Simulation summary

* Lu2TaNbSe8 [C2]: GGA-PBEsol volume 23.2 Å³ per atom
* HfZrS2Te2 [Cm, no. 8], -1% biaxial strain in the (100) plane: HSE06+D3(BJ) theoretical band gap 0.00 eV
* Mg2PbS3 [P-3m1]: DSH theoretical band gap 1.97 eV
* Cd2Zn3Se3Te2 [R3m, no. 160]: vdW-DF3-opt2 (remark: doubtful: it includes the strain energy of another functional's geometry) formation energy -0.49 eV per atom
* TaNbMoRh [F-43m]: WC volume 16.0 Å³ per atom
* Zr2Pt2GaBi [I-42d]: HSE06 theoretical smallest direct gap 1.252 eV
* Nb (niobium) [Fd-3m, no. 227]: GGA-PBEsol volume 18.3 Å³ per atom; vs experiment: Nb (Im-3m): volume 18.56 Å³/atom (diffraction)
* CsCl-type CoSi [Pm-3m], -0.5% uniaxial strain along [001]: MS0 volume 10.5 Å³ per atom
* Ir3PtGe4 [P4/mmm, no. 123]: PET-OMAD-S (machine-learned potential) formation energy -0.05 eV per atom
* Ca4As2ClBr [P2/m]: GGA-PBEsol lowest optical phonon at the zone centre (negative if imaginary) 57.81 cm⁻¹
* SrGaN [P4/nmm, no. 129], -2% uniaxial strain along [100]: MACE-MPA-0 (machine-learned potential) volume 19.1 Å³ per atom
* TaWMo4 [Cmmm, no. 65], -1% biaxial strain in the (010) plane: HSE06 theoretical band gap 0.00 eV